W3MoO12 (space group #25), -2.4% biaxial strain in the (001) plane, other dimensions held by PBE → strain-induced change in total energy 27.10 meV/atom, average in-plane stress (σ_xx + σ_yy)/2 (tensile > 0) -12.53 GPa
Re2Al (space group #139) by PBEsol → minimum optical phonon frequency ω_min at the Γ point (imaginary modes negative) 206.6 1/cm
Pb3Si5 (space group #156) by PET-MAD-S 1.6 (machine-learned potential) → arithmetic mean of the Voigt and Reuss shear moduli 14.43 GPa, VRH Young's modulus 38.36 GPa, elastic stiffness c11 82.39 GPa, elastic stiffness c12 31.57 GPa, elastic stiffness c13 20.64 GPa, elastic stiffness c33 45.47 GPa
VW2N3 (space group #155), R32 order with 58% unlike pairs by PET-OMAD-S (machine-learned potential) → elastic stiffness c44 149.1 GPa, maximum phonon frequency at Γ (simulation cell) 597.6 1/cm, E − E(R32 order, 67% unlike pairs) 7.619 meV/atom
La3MnBr3 (space group Pm-3m), spins ferromagnetic by PBE → unit cell dimension a 6.089 Å, ρ 5.232 g cm⁻³, mean distance to the closest neighbouring atom 3.045 Å
Ce2SiGe (space group Pmn21) by LDA → density of states within about 0.2 eV of the Fermi energy 2.929 states/eV per atom, degree of spin polarisation around E_F 36.77 %, largest on-site spin moment 0.351 μB
fluorite TiO2 (space group #225) by PBEsol0 → calculated electronic band gap 3.15 eV [experiment: TiO2 (anatase, I41/amd): band gap 3.2 eV]
SnSi11 (space group #8), +3% biaxial strain in the (001) plane, other dimensions held by GFN1-xTB (tight binding) → strain-induced change in total energy 20.81 meV/atom, average in-plane stress (σ_xx + σ_yy)/2 (tensile > 0) 4.430 GPa
Zn4TeSSe2 (space group #156), +2% biaxial strain in the (0001) plane by r2SCAN → electron effective mass 0.15 m_0
AlN (space group #225), at 3 GPa by HSE06 → calculated E_g^dir 7.088 eV [experiment: AlN (F-43m): smallest direct gap 5.93 eV (film, spectroscopic ellipsometry)]
CoNiGeSi (space group #4) by PBE → unit cell dimension a 4.561 Å, b-axis lattice constant 4.585 Å, c lattice constant 4.582 Å, ρ 7.569 g cm⁻³, mean distance to the closest neighbouring atom 2.352 Å, conventional-cell β 90.92 degrees
Ga2CS (space group #156) by PBE → reciprocal of the direction-averaged inverse hole effective mass 0.298 m_0
AgNO2 (space group #44) by rVV10 (remark: without LO-TO splitting) → highest Γ-point phonon frequency 1233 1/cm
Mg6CdZnO8 (space group #123), +0.75% biaxial strain in the (001) plane by PBE → strain component in the direction normal to (001) -0.606 %
P (space group #64), +2.4% biaxial strain in the (010) plane by PBE+D4 → mean atomic volume 18.5 Å^3/atom [experiment: unstrained P (Cmce): volume 19.03 Å³/atom (293 K, diffraction)]
Zn2SeTe (space group #160), at 3 GPa by rSCAN → calculated electronic band gap 1.17 eV [experiment: ZnSe0.5Te0.5 (alloy, F-43m) at ambient pressure: band gap 2.12 eV]